DFT results

Calculations on OsVF6 [R-3] with r2SCAN+U yield a magnetic moment of 0.12 μ_B/atom.
Calculations on ScCuZn₂ [Fm3̄m] with PBE yield a magnetic moment of 0.00 μ_B/atom.
With HSE06, we obtain for chalcopyrite magnesium silicon arsenide [I4̄2d] a calculated min. direct gap of 1.81 eV. In the lab, it shows a band gap of 1.83 eV.
With HSE06, we obtain for Cu4NbS4Cl [C2] a calculated min. direct gap of 2.87 eV.
Calculations on CoFeS₂ [I4̄2d] with r2SCAN yield a largest atomic magnetic moment of 3.17 μB, a μ0M of 0.00 T and a FM stabilisation energy against the most favourable competing order of -209 meV per magnetic atom.
Calculations on UTi₄C₂N₃ [R3̄m] with r2SCAN yield a ρ of 7.77 g/cm3, a formation energy ΔEcp relative to the most competing phases of 34 meV atom⁻¹, a cohesive energy of 6.85 eV atom⁻¹ and an electronic DOS g(EF) of 0.48 per eV per atom.
With r2SCAN, we obtain for LiMnTe2 [Pnnm] a FM stabilisation energy against the most favourable competing order of 70 meV per magnetic atom.
With PBE, we obtain for Ruddlesden-Popper SrLa₂Al₂O₇ [I4/mmm] a ΔHf of -3.19 eV atom⁻¹.